formula & space group & theory & volume [Å^3/atom] & observed \\
\hline
Mo$_{4}$Ti$_{3}$Zr$_{3}$Te$_{3}$Se$_{4}$S$_{13}$ & P3 & r2SCAN & 23.6 & - \\
λ-Ta2O5 & Pbam & HSE06 & 12.3 & Ta2O5 (Pmmm): volume 12.73 Å³/atom (diffraction) \\
Mg3BiN & P63/mmc & r2SCAN & 17.4 & - \\
RbZr5ON5 & P21/m & r2SCAN & 13.3 & - \\
AuCu$_{16}$Y$_{7}$O$_{32}$ & P1 & HSE06 & 11.0 & - \\
CrRbO$_{2}$ & P6$_{3}$/mmc & r2SCAN & 12.9 & - \\
SnCaF$_{6}$ & P2$_{1}$/c & rev-vdW-DF2 & 17.0 & - \\
GdB$_{3}$O$_{6}$ & R3 & r2SCAN & 8.2 & GdB3O6 (C2/c): volume 9.81 Å³/atom (diffraction) \\
NbNiF$_{8}$ & P$\bar{1}$ & r²SCAN+rVV10 & 12.9 & - \\
ZnCu$_{4}$Th & P6$_{3}$mc & r2SCAN & 15.4 & - \\
W5Ge3 & P4mm & r2SCAN & 15.4 & - \\
Au$_{3}$Sc & I4/mmm & r2SCAN & 18.0 & - \\
MgCs$_{4}$S$_{3}$ & P$\bar{1}$ & r2SCAN & 35.5 & - \\
Sr2MgSe2F2 & I4/mmm & r2SCAN & 20.7 & - \\
CaCoSi2 & P21/m & r2SCAN & 16.4 & - \\
GeO$_{3}$H$_{2}$ & P2$_{1}$ & r²SCAN+rVV10 & 7.6 & - \\